DFT results

| compound | space group | method | cell volume per atom [Å3/atom] | experiment |
|---|---|---|---|---|
| B2 ZrRu | - | DFT (r2SCAN) | 17 | volume = 17.21 Å³/atom (diffraction) |
| Hf2SnSiO8 | I-4m2 | MACE-MPA-0 (machine-learned potential) | 12 | - |
| Ta2Se3S | P3m1 | PBE+D3(BJ) | 20 | - |
| Hf2Ti2CN3 | R-3m | DFT-PBE | 11 | - |
| monoclinic GaAlO3 | - | MACE-MPA-0 (machine-learned potential) | 10 | - |
| MoSTe | P-3m1 | SevenNet-0+D3(BJ) (machine-learned potential) | 20 | - |
| HfTi3O8 | I-42m | DFT-PBE | 10 | - |
| Ga2TeSe | P-6m2 | PBE+D4 | 27 | - |
| In2Ga4Al6As3P9 | P1 | DFT-PBEsol | 22 | - |
| K2NiF6 | Fm-3m | PBE+U | 16 | - |
| NbMo3Se8 | Pmm2 | r2SCAN+D3(BJ) | 21 | - |
| SiO2 | Pna21 | SevenNet-l3i5 (machine-learned potential) | 16 | SiO2 (P3221): volume = 13.03 Å³/atom (diffraction) |
| Pd2GeSi | Pmn21 | PET-OMat-S (machine-learned potential) | 16 | - |
| TiPdSi2 | P21/m | PET-OMat-S (machine-learned potential) | 15 | - |
| GaCl2 | Pnna | DFT (r2SCAN) | 28 | volume = 27.92 Å³/atom (diffraction) |
| WAsBr | P6_3mc | r2SCAN+D3(BJ) | 21 | - |
| alpha-AlF3 | R-3c | DFT-PBE | 12 | volume = 10.92 Å³/atom (diffraction) |
| L12 Au3Ni | Pm-3m | DFT-PBE | 17 | - |
| Zn8S4Se3Te | Pm | Stillinger-Weber (force field) | 22 | - |
| zircon-type YAsO4 | I4_1/amd | SevenNet-l3i5 (machine-learned potential) | 14 | volume = 12.40 Å³/atom (diffraction) |
| Li4AlGa3O8 | C2 | DFT-PBEsol | 11 | - |
| α-Li2O | - | rigid-ion Morse (force field) | 8 | volume = 8.19 Å³/atom (diffraction) |
| Cr | Im-3m | r2SCAN+rVV10 | 11 | volume = 11.99 Å³/atom (diffraction) |
| AgP2 | P2_1/c | MACE-MPA-0+D3(BJ) (machine-learned potential) | 18 | volume = 18.76 Å³/atom (diffraction) |